Task: estimate the MACE-MPA-0 (machine-learned potential) result for HfMoN2 (hafnium molybdenum nitride) [P-6m2, #187].
Answer: ΔEf -0.83 eV atom⁻¹

Q: What does r²SCAN give for trigonal BaSi2 [P-3m1, #164]?
A: The ΔEf is -0.42 eV atom⁻¹.
Experimentally, BaSi2 (Pnma) has a formation enthalpy of -140 kJ/mol (powder, Knudsen effusion vapour pressures).

Task: estimate the PET-MAD-S 1.6 (machine-learned potential) result for YSc2Al3N6 [Cm].
Answer: ΔEf -1.60 eV atom⁻¹

Q: What does LDA give for the Cu-Ni-Al compound Cu7Ni5Al4 [P-43m, #215] (remark: doubtful: it includes the strain energy of another functional's geometry)?
A: The ΔEf is -0.29 eV atom⁻¹.

Q: What does MACE-MPA-0+D3(BJ) (machine-learned potential) give for HfZr2TiO8 (hafnium zirconium titanium oxide) [C222, #21]?
A: The ΔEf is -3.49 eV atom⁻¹.

Task: estimate the LDA result for trigonal K2GeF6 (remark: doubtful: it includes the strain energy of another functional's geometry).
Answer: ΔEf -2.97 eV atom⁻¹
Experiment gives it a formation enthalpy of -2603 kJ/mol (at 298 K, by solution calorimetry).

Task: estimate the GGA-PBE result for AlInCs2Br4Cl2 [I4/mmm, #139].
Answer: ΔEf -1.49 eV atom⁻¹

Q: What does SevenNet-l3i5 (machine-learned potential) give for PbGe3SSeTe2 [Pmm2, #25]?
A: The ΔEf is -0.21 eV atom⁻¹.